Benchmark for D019 Ti3Ga (P63/mmc)

Lattice constant c
- calculated, r²SCAN: 4.619 Å
- calculated, GGA-PBEsol: 4.592 Å
- measured: 4.635 Å (D0_19 (Ni3Sn type))

Lattice constant a
- calculated, r²SCAN: 5.685 Å
- calculated, GGA-PBEsol: 5.62 Å
- measured: 5.76 Å (D0_19 (Ni3Sn type))
- measured: 5.741 Å (D0_19 (Ni3Sn type))

Volume
- calculated, DFT-LDA: 15.2 Å³/atom
- calculated, HSE: 16.12 Å³/atom
- calculated, r²SCAN: 16.16 Å³/atom
- calculated, r2SCAN+rVV10: 16.02 Å³/atom
- calculated, PET-MAD-S 1.6 (machine-learned potential): 16.25 Å³/atom
- calculated, GGA-PBE: 16.36 Å³/atom
- calculated, GGA-PBEsol: 15.72 Å³/atom
- calculated, optB88-vdW: 16.1 Å³/atom
- calculated, HSE12s: 16.12 Å³/atom
- calculated, SevenNet-l3i5 (machine-learned potential): 16.32 Å³/atom
- calculated, MACE-MPA-0 (machine-learned potential): 16.41 Å³/atom
- calculated, AM05: 15.72 Å³/atom
- calculated, rev-vdW-DF2: 16.08 Å³/atom
- calculated, PET-OMat-S (machine-learned potential): 16.37 Å³/atom
- measured: 16.54 Å³/atom (diffraction)

Debye temperature
- calculated, PET-OMAD-S (machine-learned potential): 425.6 K
- calculated, GGA-PBEsol: 416.8 K
- calculated, r²SCAN: 433 K
- measured: 430 K (polycrystal, calorimetric, specific heat)